Computed values

With r2SCAN, we obtain for the (101) GaInTeO₆ surface [P4₂nm] a surface energy of 1.3 J/m2.

With r2SCAN, we obtain for the (112) In₃Mg₂Li₃ surface [P-4m2] (remark: perhaps lowered by a distortion) a surface energy of 0.6 J/m2.

With r²SCAN+rVV10, we obtain for NdP₃O₉ [C222₁] a volume of 13 Å³/atom. In the lab, it shows a volume of 13.35 Å³/atom (diffraction).

With HSE06, we obtain for NbGaO₄ [I4₁md] an energy of formation of -2.4 eV/atom.

Calculations on the (001) PbZrDy surface [P4/nmm] with r2SCAN yield a surface energy of 0.7 J/m2.

Calculations on Bi₄Ag₃La₃ [I-43d] with r2SCAN yield a volume of 28 Å³/atom.

With r²SCAN with the coupling to phonons, we obtain for MoNbSi [Fmmm] (spin-orbit: if heavy) a Sommerfeld coefficient γ in r2SCAN, with any correction for spin-orbit coupling of 9.92 mJ/(mol K²).

With DD-r²SCANH with spin-orbit coupling, we obtain for LiMgGeSi2N5 [P21] an excess of the least direct gap over the band gap by DD-r2SCANH of 0.26 eV.

With r²SCANh, we obtain for PtSiS [P2₁3] a calculated least direct gap of 2.31 eV, a density of 8.73 g/cm³ and an energy above competing phases of 38 meV/atom.

With r2SCAN, we obtain for NbTaCa₂O₄F₂ [Pma2] an energy of formation of -3.3 eV/atom.

With r2SCAN, we obtain for Al₁₂Ta₅Ti₃Hf₈ [Cmm2] a shear modulus of 105 GPa and a Young's modulus of 253 GPa.

Calculations on Pb2LuTaO6 [R3] with HSE06 yield a net moment of 0.0 μB/atom.

With r2SCAN, we obtain for Tl₄Te₃O₉ [P3₁] a density of 6.97 g/cm³, an energy above competing phases of 53 meV/atom and a cohesive energy of 3.51 eV/atom.

With HSE06, we obtain for Ti₂Mg₃Lu₂GeO₁₂ [I4₁/acd] a calculated band gap of 5.6 eV.

Calculations on Ag2BeSiO4 [I-4] with HSE06 yield a least vertical distance from the electrons' band to the next, near its edge, in HSE06 of 4.77 eV.

With r2SCAN, we obtain for wurtzite AlSb a shear modulus of 32 GPa and a Young's modulus of 80 GPa. When AlSb (F-43m) is measured, the shear modulus is 33 GPa (polycrystal, 298 K) and the Young's modulus is 83 GPa (polycrystal, 298 K).

Calculations on Sc3BiSb2 [P-3m1] with r2SCAN yield an energy of formation of -1.0 eV/atom.

With r2SCAN, we obtain for MnNaTe₂ [P-3m1] an energy of formation of -0.7 eV/atom.

Calculations on the (310) CdBi₂Se₄ surface [Fd-3m] with r2SCAN yield a surface energy of 0.3 J/m2.

With strained cells' levels (r²SCAN, without spin-orbit coupling), we obtain for In₂SeS₂ [I4₁md] a holes' deformation potential of 0.8 eV.

With HSE06, we obtain for Bi₇Cs₃ [P2₁2₁2₁] a calculated least direct gap of 0.49 eV.

Calculations on pyrochlore La2Hf2O7 [Fd-3m] with HSE06 yield a volume of 14 Å³/atom.

With r2SCAN, we obtain for La2Zr3O9 [P-1] an energy of formation of -3.8 eV/atom.

Calculations on CaY4PtAu9 [I4mm] with r2SCAN yield an energy of formation of -0.9 eV/atom.

With phonons alone in r²SCAN, at 300 K, we obtain for Ti₄C₃O [R-3m] a mean free path of electrons at 300 K in r2SCAN of 4.9 nm.

With r²SCAN+rVV10, we obtain for Rb₆SiH₃I₅ [P3m1] a net moment of 0.0 μB/atom.

With HSE06, we obtain for AlBe₂LiGe₄S₈Cl₈ [C2] a calculated least direct gap of 3.67 eV.

With HSE06, we obtain for Rh₅Ga₃O₁₂ [P1] a calculated least direct gap of 3.00 eV.

Calculations on AlNbB₄ [P6/mmm] with PBEsol yield an energy of formation of -0.4 eV/atom.

Calculations on Bi₂Mg₃Sb₂ [R-3m] with optB86b-vdW yield a volume of 32 Å³/atom.

With OFR2, we obtain for Be₅Co [F-43m] a density of 3.57 g/cm³ and a states at Fermi level of 0.47 per eV per atom. Measurements on Be5Co (phase not stated) find a density of 3.446 g/cm³ (X-ray density).

Calculations on Sn₄CaTe₅ [Imm2] with r²SCAN+rVV10 yield a volume of 32 Å³/atom.